Computed values

SrBaZr2O6 (space group Amm2)
functional: vdW-DF-cx
remark: doubtful; without LO-TO splitting
highest phonon wavenumber at q = 0 (without LO–TO splitting): 763 cm-1

GeSi$_3$ (space group Imm2), +1% biaxial strain in the (010) plane
functional: GFN1-xTB (tight binding)
lowest ω$_{opt}$(Γ) (< 0 if imaginary): 69.03 cm-1

CdScAlTe$_4$ (cadmium scandium aluminum telluride) (space group I-4)
functional: DFT (r2SCAN)
volumetric mass density: 4.711 g cm⁻³
⟨d$_{NN}$⟩: 2.690 Å
lattice parameter a: 6.236 Å
c-axis length: 12.59 Å
average distance from the Sc site to its 4 nearest neighbors: 2.806 Å

SnGeSe2 (space group Pmc21), -3% uniaxial strain along [100]
functional: HSE06@PBE
calculated smallest direct gap: 1.594 eV

Mg$_2$Ni$_2$Ta$_2$O$_9$ (magnesium nickel tantalum oxide) (space group P-3c1)
functional: DFT (r2SCAN)
maximum atom-resolved spin moment: 1.690 μB

Sr$_2$TiSnO$_6$ (strontium titanium tin oxide) (space group I4/m), -3% biaxial strain in the (100) plane
functional: DFT (PBEsol)
strain energy: 26.08 meV per atom
avg. in-plane stress (+ = tension): -11.40 GPa

Ga-Al compound GaAl$_2$ (space group P-3m1), -1.2% biaxial strain in the (0001) plane
functional: DFT (PBEsol)
remark: doubtful: the k-mesh, or the interpolation on it, may be too coarse
c-axis length: 7.074 Å
volumetric mass density: 4.187 g cm⁻³
⟨d$_{NN}$⟩: 2.830 Å
distance from gallium to the closest atom in its first coordination shell: 2.830 Å
maximum first-shell bond length around gallium: 2.881 Å
lattice strain Δd/d$_0$ of the (0001) planes: 0.531 %

Ge3Si (space group P21/m)
functional: DFT (r2SCAN)
E$_f$: 0.02 eV/atom

hexagonal molybdenum(IV) telluride
functional: rev-vdW-DF2
remark: without LO-TO splitting
highest phonon wavenumber at q = 0 (without LO–TO splitting): 285 cm-1
measured: highest zone-centre phonon = 290 cm⁻¹ (micro-Raman)

epsilon-titanium dihydride, +1% biaxial strain in the (110) plane
functional: revPBE
remark: without LO-TO splitting
highest phonon wavenumber at q = 0 (without LO–TO splitting): 1297 cm-1

Mn$_6$RuPtN$_2$ (manganese ruthenium platinum nitride) (space group P4/mmm), -0.75% biaxial strain in the (001) plane
functional: DFT (PBEsol)
remark: doubtful
lattice strain Δd/d$_0$ of the (001) planes: 0.371 %

Mo-Ru compound MoRu$_{11}$ (space group R32)
functional: vdW-DF
D(E) averaged from about 0.4 eV below to about 0.4 eV above E$_F$: 0.922 states/eV per atom

Ni-Al compound NiAl$_2$ (space group I4/mmm)
functional: DFT (PBE)
D(E) averaged from about 0.2 eV below to about 0.2 eV above E$_F$: 0.271 states/eV per atom
average Fermi velocity: 7.828 10⁵ m/s

Sn$_4$Ge$_4$Se$_7$Te (space group Pm), +3% uniaxial strain along [100]
functional: rVV10
strain energy: 1.422 meV per atom
uniaxial stress σ (positive in tension): 0.538 GPa

Li2PdIn (space group F-43m), on the lattice of Li2PdAl
functional: DFT (PBE)
lowest ω$_{opt}$(Γ) (< 0 if imaginary): 184.6 cm-1

MoSe$_2$ (molybdenum(IV) selenide), 2D sheet, -1% biaxial strain in its plane
functional: HSE06@PBE
calculated smallest direct gap: 2.223 eV

ZrTi$_3$O$_8$ (zirconium titanium oxide) (space group P2/m)
functional: rigid-ion Morse (force field)
lowest ω$_{opt}$(Γ) (< 0 if imaginary): 163.5 cm-1

La-Ru-Sn compound LaRu$_3$Sn$_2$ (space group P6/mmm)
functional: r2SCAN+rVV10
D(E) averaged from about 0.2 eV below to about 0.2 eV above E$_F$: 0.874 states/eV per atom
spin polarization near E$_F$: -31.62 %
maximum atom-resolved spin moment: 0.617 μB

ScGa$_2$AlO$_6$ (scandium gallium aluminum oxide) (space group Cm)
functional: DFT (r2SCAN)
remark: doubtful: it includes the strain energy of another functional's geometry
E$_f$: -2.76 eV/atom

HfGeZrTiO8 (space group I-4)
functional: hybrid DFT (HSE06)
calculated E$_g$: 4.87 eV

Cd$_2$Mn$_2$SeTe$_3$ (space group P3m1)
functional: WC
E$_f$: -0.17 eV/atom

Nb2O5 (space group Cmmm), +2.4% uniaxial strain along [100]
functional: DFT (PBE)
strain energy: 5.385 meV per atom
uniaxial stress σ (positive in tension): 5.120 GPa

ScInAl$_2$As$_4$ (scandium indium aluminum arsenide) (space group I4/mmm)
functional: DFT (PBEsol)
volume: 20.1 Å^3/atom

Sc$_2$InGaO$_6$ (scandium indium gallium oxide) (space group R3), +1.2% uniaxial strain along [11-20]
functional: DFT (LDA)
calculated E$_g$: 3.15 eV